Calculated properties

formula & space group & case & lab value & method & remark & result \\
\hline
NiPtSi$_2$ & Pmc2$_1$ & (010) surface, 17.2 Å slab & - & r2SCAN meta-GGA & - & γ$_{surf}$ 2.19 J m-2 \\
CGe$_6$Si & P3m1 & - & - & DFT (PBE) & - & a-axis length 3.857 Å; unit cell dimension c 12.70 Å \\
La$_3$Li$_3$Si$_4$ & Amm2 & - & - & DFT (PBEsol) & - & atomic volume 22.1 Å3/atom \\
ordered RbO3I0.5Br0.5 & R3m & N atom occupying an O lattice site (next to 1 I), 16.7% N & - & r²SCAN+D3(BJ) & - & total spin magnetic moment of the cell 1 μ_B; maximum local spin moment 0.623 μ_B \\
ordered GaSb$_{0.25}$As$_{0.75}$ & P3m1 & - & - & DFT (PBEsol) & - & a-axis length 4.074 Å; unit cell dimension c 13.43 Å \\
Sn3SiGe2C6 & Cm & (010) surface, 15.3 Å film & - & DFT (PBEsol) & - & conduction band minimum below the vacuum level 4.61 eV \\
Te$_2$Zr & P-3m1 & neutral vacancy on the Zr sublattice, zirconium-rich, 27 atoms/cell & - & PET-OMAD-S (machine-learned potential) & doubtful: it includes the strain energy of another functional's geometry & ΔE$_f$ 4.17 eV \\
wurtzite MgTe & P6$_3$mc & (10-10) surface, 15.8 Å slab & bulk MgTe (β, wurtzite, P63mc): band gap = 3.49 eV (direct) & HSE06@PBE & - & computed bandgap energy 3.27 eV \\
ordered Hf$_{0.8}$Zr$_{0.2}$Se$_2$ & P-3m1 & substitutional Sb on the Se site (site 3 of 5), 10% Sb doping & - & rev-vdW-DF2 & - & computed energy of the lowest unoccupied state relative to the highest occupied state 0.000 eV \\
ZrTiSi4 & C2/m & (001) surface, 21.7 Å film & - & DFT (PBEsol) & - & density of states N(E) averaged over approximately E$_F$ ± 0.2 eV 0.222 states/eV per atom \\
In$_2$PtSr & Cmcm & - & - & DFT (PBEsol) & - & atomic volume 23.9 Å3/atom \\
ZrTiO4 & P2/c & (001) surface, 10.3 Å film & bulk ZrTiO4 (alloy, Pbcn): band gap = 3.65 eV (diffuse reflectance at room temperature) & HSEsol & - & computed E$_g$ (direct) 3.777 eV \\
MgZn2-type Os$_2$Sc & - & substitutional Ti on the Sc site, 1-in-12 replacement & - & DFT (PBEsol) & - & substitution energy 0.66 eV \\
Ge2SiN4 & Pm & - & - & DFT (PBE) & - & a-axis length 7.965 Å; length of lattice vector b 3.049 Å; unit cell dimension c 7.974 Å \\
O$_2$Zr & - & film with its surfaces parallel to the (010) planes, ca. 8 Å thick, outermost zirconium exchanged for hafnium & - & TPSS & - & conduction band minimum below the vacuum level 1.64 eV \\
CrS$_4$Ta & P-6m2 & neutral antisite Cr on the Ta sublattice, calculated in a cell of 24 atoms & - & r2SCAN meta-GGA & - & density of states N(E) averaged over approximately E$_F$ ± 0.4 eV 0.389 states/eV per atom; spin polarisation in the vicinity of the Fermi level 28.72 %; total spin magnetic moment of the cell 9 μ_B; maximum local spin moment 2.379 μ_B \\
CdCl2 & R-3m & sheet, 2 layers & - & PBEsol+D3 & - & valence band maximum below the vacuum level 7.76 eV \\
GeI$_2$LaY & R3m & ultrathin sheet, 1-layer & - & DFT (PBE) & - & computed bandgap energy 0.26 eV \\
N$_3$NbTi$_2$ & P-3m1 & (10-10) surface, 7.8 Å slab & - & MACE-MPA-0 (machine-learned potential) & - & γ$_{surf}$ 2.44 J m-2 \\
CN$_2$Nb$_2$V & I4/mmm & (001) surface, 20.0 Å slab & - & r2SCAN meta-GGA & doubtful & γ$_{surf}$ 0.61 J m-2 \\
zinc-blende HfC & F-43m & (110) surface, 5.4 Å film & HfC (Fm-3m): work function = 3.47 eV (298 K) & DFT (PBEsol) & - & E$_{vac}$ − E$_F$ 3.44 eV \\
Cs2SnI6 & Fm-3m & (111) surface, 13.3 Å film & - & DFT (PBE) & - & conduction band minimum below the vacuum level 4.99 eV \\
MoNb & Cmmm & (010) surface, 9.1 Å slab & - & DFT-LDA & - & E$_{vac}$ − E$_F$ 4.73 eV \\
Ga$_3$Zr & I4/mmm & (100) surface, 3.9 Å slab & - & DFT (PBE) & doubtful & density of states N(E) averaged over approximately E$_F$ ± 0.2 eV 0.647 states/eV per atom \\